WSe3 in Pm-3m; WC; density of states within about 0.2 eV of the Fermi energy 0.703 states/eV per atom; Fermi-surface average of vF 5.961 10⁵ m/s
ordered PbZr0.5Ti0.5O3 in R3m, rhombohedral; vdW-DF-C09 (remark: doubtful: it includes the strain energy of another functional's geometry); E_f -2.76 eV per atom
Fe7Ni in Im-3m, cubic, +1.6% biaxial strain in the (111) plane, other dimensions held; CHGNet 0.3.0 (machine-learned potential); strain energy per atom 4.111 meV atom⁻¹; mean in-plane normal stress in the tension-positive convention 3.427 GPa
LiNbO3-type magnesium metasilicate, -0.8% uniaxial strain along [1-100]; PBEsol (remark: without LO-TO splitting); maximum zone-center phonon frequency (no LO-TO splitting) 835 cm⁻¹ [experiment: unstrained MgSiO3 (R-3): highest zone-centre phonon 802 cm⁻¹ (powder, 293 K, Raman spectroscopy)]
indium pyrosilicate in C2/m, monoclinic, +1.5% biaxial strain in the (100) plane; PET-OMAD-S (machine-learned potential); strain energy per atom 3.695 meV atom⁻¹; mean in-plane normal stress in the tension-positive convention 3.238 GPa
GeScInS4 in R3m, rhombohedral; r2SCAN; electron effective mass m* 4.64 m_0
MoAg in P-6m2, hexagonal; TPSS; density of states within about 0.2 eV of the Fermi energy 0.724 states/eV per atom; Fermi-surface average of vF 6.018 10⁵ m/s
KLaRu2O6 in P4/mmm, tetragonal; PBE; cell parameter a 4.005 Å; unit-cell parameter c 7.733 Å; calculated density 6.375 g/cm^3; average nearest-neighbor distance 2.118 Å; smallest first-neighbour distance of ruthenium 1.881 Å; longest center-to-vertex distance in the Ru coordination polyhedron 2.022 Å
beta-tridymite silicon(IV) oxide in P63/mmc, hexagonal; PBE; E_f -2.69 eV per atom [experiment: SiO2 (phase not stated): formation enthalpy -910.7 kJ/mol (298 K)]
Ti2PdNiSi4 in Pm, monoclinic, +3.6% uniaxial strain along [001], other dimensions held; PET-OMat-S (machine-learned potential); strain energy per atom 8.738 meV atom⁻¹; σ_uniaxial (tensile > 0) 5.149 GPa
SnTiS2Se2 in P3m1, trigonal, +0.5% biaxial strain in the (0001) plane; rVV10; (0001) out-of-plane strain -0.392 %
ordered TiSi0.625Ge0.375 in Cm, monoclinic, at 8 GPa; PBE; average volume per atom 14.7 Å³ per atom